Experiment gives unstrained GaFe3 (Fm-3m) an ordered moment of 1.7 μB (for Fe). Within DFT-r2SCAN, L12 GaFe3 (space group Pm-3m, #221) (-1% uniaxial strain along [110]) is found to have an electronic density of states near the Fermi level (within about 0.2 eV) of 0.389 states/eV per atom, a mean Fermi speed of 3.602 10⁵ m/s, a spin polarization near the Fermi level of -42.89 %, a max. atomic spin moment ms of 2.590 Bohr magnetons, an E_strain of 0.612 meV/atom and a uniaxial normal stress (compression negative) of -1.796 GPa.
Within DFT-r2SCAN, BiCaBaBr (space group R-3m, #166) is found to have a mean atomic volume of 39.8 Å^3/atom.
Within rVV10, C6H8Cl4Hg2N2 (space group P-1, #2) is found to have a calculated electronic band gap of 2.52 eV.
Within DFT-r2SCAN, Sc2TiIn (space group P4/mmm) is found to have a c13 of 72.47 GPa, a c33 of 88.55 GPa, a c44 of 82.69 GPa, a VRH Poisson's ratio of 0.289, a vL (polycrystal) of 5.140 km/s and a polycrystalline transverse sound velocity of 2.801 km/s.
Within WC, AgNbGe2 (space group P4/nmm, #129) is found to have an electronic density of states near the Fermi level (within about 0.2 eV) of 0.354 states/eV per atom.
Within DFT (LDA), thallium(I) telluride (space group P-3m1, #164) (remark: doubtful: the gap is so narrow that the bands may be crossed or inverted) is found to have a calculated direct band gap of 0.647 eV.
Al5Cu3 (space group Pmmm, #47) was studied in DFT-PBEsol, where its electronic density of states near the Fermi level (within about 0.2 eV) equals 0.339 states/eV per atom.
Experimentally, Co0.6Ni0.4 (alloy, Fm-3m) has a saturation moment per atom of 1.33 μB. Within vdW-DF-cx, Co3Ni2 (space group P4/mmm) is found to have a magnetization M of 1.24 μB per atom.
Within TM, AgCuCs4As2 (space group C2/m, #12) is found to have a calculated direct band gap of 1.084 eV.
Within MACE-MPA-0 (machine-learned potential), Co3NbGe2 (space group P6_3/mmc, #194) is found to have a bulk elastic modulus of 216 GPa.
KNaCeCl6 (space group Cm) was studied in DFT-PBEsol (remark: doubtful), where its direction-averaged hole mass mh (harmonic mean) equals 3.596 m₀.
Experimentally, PdMn (P4/mmm) has an ordered moment of 4.4 μB (for Mn, neutron diffraction). Within MS1, B2 PdMn (space group Pm-3m, #221) (remark: not the ground state) is found to have an electronic density of states near the Fermi level (within about 0.2 eV) of 0.527 states/eV per atom, a spin polarization near the Fermi level of -40.89 % and a max. atomic spin moment ms of 4.127 Bohr magnetons.